First-principles data

## Br5K2Sb [C2]
DFT (PBEsol) results
remark: without LO-TO splitting
ω_max(Γ): 168 1/cm

## AlAs5Ga2In2 [I-4m2]
PET-OMAD-S (machine-learned potential) results
remark: without LO-TO splitting
ω_max(Γ): 355 1/cm

## MgRuZn [Imma]
PET-OMat-S (machine-learned potential) results
remark: without LO-TO splitting
ω_max(Γ): 313 1/cm

## Sr2AuAs [Fm-3m]
r2SCAN meta-GGA results
remark: without LO-TO splitting
ω_max(Γ): 126 1/cm

## Al3As6Ga4P [R3m], +3% [0001] uniaxial strain
DFT (PBEsol) results
remark: without LO-TO splitting
ω_max(Γ): 398 1/cm

## Cd3InLa6 [Pmm2]
r2SCAN meta-GGA results
remark: without LO-TO splitting
ω_max(Γ): 133 1/cm

## Y2SH4 [R-3m]
DFT (PBEsol) results
remark: without LO-TO splitting
ω_max(Γ): 1267 1/cm

## Al2GaSb3 [Imm2]
r2SCAN meta-GGA results
remark: without LO-TO splitting
ω_max(Γ): 318 1/cm

## Li2O [Fm-3m], +4.5% strain along [001], no Poisson relaxation
BEEF-vdW results
remark: without LO-TO splitting
ω_max(Γ): 516 1/cm
measured: unstrained Li2O (antifluorite, Fm-3m): highest zone-centre phonon = 520 cm⁻¹ (powder, Raman spectroscopy)

## AgCo4Sn [F-43m]
HSE06 hybrid DFT results
remark: doubtful; without LO-TO splitting
ω_max(Γ): 385 1/cm

## CdI2-type Te2Zr, +2% [11-20] uniaxial strain
BEEF-vdW results
remark: without LO-TO splitting
ω_max(Γ): 200 1/cm

## CdMg4O6Zn [P-3m1]
DFT (PBEsol) results
remark: without LO-TO splitting
ω_max(Γ): 643 1/cm

## MgNiO2 [I4_1/amd], biaxial ε∥ = +1%, (001) plane
HSE06 hybrid DFT results
remark: not the ground state; without LO-TO splitting
ω_max(Γ): 527 1/cm

## InSr4Zn [P4/mmm]
DFT (PBEsol) results
remark: without LO-TO splitting
ω_max(Γ): 116 1/cm

## Al3GaO6 [Pc], -2% [010] uniaxial strain
r2SCAN meta-GGA results
remark: without LO-TO splitting
ω_max(Γ): 825 1/cm

## S2Zr [R-3m], biaxial ε∥ = +1%, (0001) plane
PET-OMAD-S+D3(BJ) (machine-learned potential) results
remark: without LO-TO splitting
ω_max(Γ): 347 1/cm
measured: unstrained S2Zr (P-3m1): highest zone-centre phonon = 335 cm⁻¹ (Raman at room temperature)

## CdPtRh2 [Cmmm]
vdW-DF2 results
remark: without LO-TO splitting
ω_max(Γ): 199 1/cm

## Pb5S2SnTe4 [Pm], biaxial ε∥ = -3.6%, (100) plane
PET-OMAD-S (machine-learned potential) results
remark: without LO-TO splitting
ω_max(Γ): 183 1/cm

## GaInTe2 [I4/mcm], -1% [100] uniaxial strain
MACE-MPA-0 (machine-learned potential) results
remark: without LO-TO splitting
ω_max(Γ): 209 1/cm

## TiRuAl2 [F-43m]
r2SCAN meta-GGA results
remark: without LO-TO splitting
ω_max(Γ): 386 1/cm

## GeNb2SiTi2 [P4mm]
BEEF-vdW results
remark: without LO-TO splitting
ω_max(Γ): 396 1/cm

## BrI2Sc [C2/m], pressurized to 3 GPa
HSE06+D3 results
remark: without LO-TO splitting
ω_max(Γ): 283 1/cm

## MoPtAl2 [P4/mmm]
PET-MAD-S 1.6 (machine-learned potential) results
remark: without LO-TO splitting
ω_max(Γ): 376 1/cm

## SSeSi [C2/m]
rVV10 results
remark: without LO-TO splitting
ω_max(Γ): 539 1/cm